Computed values

[HSE06+D3] hexagonal molybdenum(IV) telluride (MoTe₂) (space group #194): theoretical VBM–CBM gap = 0.87 eV [experiment: band gap = 0.88 eV (2H, 300 K, infrared measurement at ambient conditions)]
[r²SCAN] Ca2CuH6 (space group I4/mmm): formation energy = -0.43 eV atom⁻¹